Within GGA-PBE, CrNiSi2 in P21 is found to have a formation energy per atom of -0.38 eV atom⁻¹.
NiTeO4 in I41/a was studied in r²SCAN, where its density equals 6.31 g/cc, its energy above the convex hull of competing phases equals -53 meV/atom and its atomization energy per atom equals 4.17 eV atom⁻¹.
Ba$_7$Mn$_{16}$P$_{16}$ in C2/m was studied in r²SCAN, where its total magnetic moment per atom equals 0.00 μB/atom.
LaHgCd in P63/mmc was studied in GGA-PBEsol, where its density equals 9.93 g/cc and its total density of states (TDOS) at E$_F$ equals 0.73 per eV per atom.
Sb$_4$Te$_3$ in R$\bar{3}$m was studied in r2SCAN+rVV10, where its formation energy per atom equals -0.09 eV atom⁻¹.
NbGa$_3$ in I4/mmm was studied in r²SCAN, where its formation energy per atom equals -0.35 eV atom⁻¹.
Within r2SCAN+rVV10, NaU2O2Br6 in Immm is found to have a maximum on-site magnetic moment of 1.27 μ_B, a saturation magnetization of 0.00 T and an E(lowest non-FM order) − E(FM) of -9 meV per magnetic atom.
Ba2BiNpO6 in C2/m was studied in r²SCAN, where its average volume per atom equals 17.0 Å3/atom.
Within PBEsol+DMFT at 600 K, ilmenite-type MnVO$_3$ in P$\bar{1}$ (double counting: following, kelvin: 600) is found to have a magnetic-ion share of the DOS at whichever edge of that gap has the smaller share of 82 %.
Cs$_2$(PF$_6$)I in P312 was studied in r2SCANh, where its theoretical energy band gap equals 5.03 eV.
Within r2SCAN+U, calcite-type VBO$_3$ is found to have a maximum on-site magnetic moment of 1.61 μ_B, a saturation magnetization of 0.52 T and an E(lowest non-FM order) − E(FM) of 7 meV per magnetic atom. In experiments on VBO3 (R-3c), the saturation moment per atom is 0.362 μB (single crystal, static magnetisation).
LaOBr in P4/nmm was studied in GGA-PBE, where its average volume per atom equals 24.7 Å3/atom. Measurements on it find a volume of 21.07 Å³/atom (diffraction).
TlAg$_2$AuS$_2$ in C2/m was studied in HSE, where its theoretical energy band gap equals 1.44 eV.
Y$_4$Ge$_2$BrCl$_3$ in R3m was studied in HSEsol, where its theoretical energy band gap equals 0.41 eV.
Within r2SCAN+rVV10, ThPS in P4/nmm is found to have a total magnetic moment per atom of 0.00 μB/atom.
Within r²SCAN, NbMo$_4$SiB$_2$ in I4/mcm is found to have a formation energy per atom of -0.48 eV atom⁻¹.
Within a study of an altermagnet's splitting in HSE06 (with r2SCAN+rVV10's k-mesh correction), AgVCl$_4$ in Imma (remark: from a coarse k-mesh) is found to have a HSE06 mean altermagnetic band splitting of 0.032 eV.
Cs$_3$AlO$_3$ in C2/m was studied in G0W0 with the Bethe-Salpeter equation (from r2SCAN) (remark: estimated for the indirect exciton, with the direct one at 4.58 eV), where its theoretical optical band gap (G0W0-BSE) equals 4.44 eV.
Within GGA-PBE, LuNiGe$_2$ in Immm is found to have a formation energy per atom of -0.63 eV atom⁻¹.
Li$_4$MgN$_2$ in R3m was studied in HSE, where its theoretical energy band gap equals 3.22 eV.
Within r2SCAN+rVV10, BaTa2Se4 in P-6m2 is found to have a K$_0$ of 71 GPa.
NaTeF$_5$ in Pnma was studied in r²SCAN, where its total magnetic moment per atom equals 0.00 μB/atom.
Ta$_3$Al$_2$ in P4/mbm was studied in r²SCAN, where its density equals 11.83 g/cc, its atomization energy per atom equals 6.49 eV atom⁻¹ and its total density of states (TDOS) at E$_F$ equals 0.276 per eV per atom.
CsNa2Pb2F7 in I4/mmm was studied in HSE, where its theoretical lowest direct bandgap equals 4.33 eV.
LiEuF3 in Pm-3m was studied in r2SCAN+rVV10, where its density equals 6.54 g/cc, its energy above the convex hull of competing phases equals 25 meV/atom and its atomization energy per atom equals 5.08 eV atom⁻¹.
Sc$_2$NbWCN$_3$ in P3m1 was studied in r²SCAN, where its average volume per atom equals 10.7 Å3/atom.
Within r2SCAN+rVV10, BaP$_3$ in C2/m is found to have an average volume per atom of 24.6 Å3/atom.
Within r2SCAN+D4, MoSeS in R$\bar{3}$m is found to have a formation energy per atom of -0.87 eV atom⁻¹.
TiCrAs$_2$ in P$\bar{3}$m1 was studied in r²SCAN, where its formation energy per atom equals -0.73 eV atom⁻¹.
Within HSE, LaAc$_3$Te$_6$ in R$\bar{3}$c is found to have a theoretical lowest direct bandgap of 1.67 eV.
Within r2SCAN+rVV10, Sb$_2$TeSe in P3m1 is found to have a formation energy per atom of -0.17 eV atom⁻¹.
Li$_2$Fe$_{11}$Pd$_3$N$_4$ in C2/m was studied in r²SCAN, where its average volume per atom equals 11.2 Å3/atom.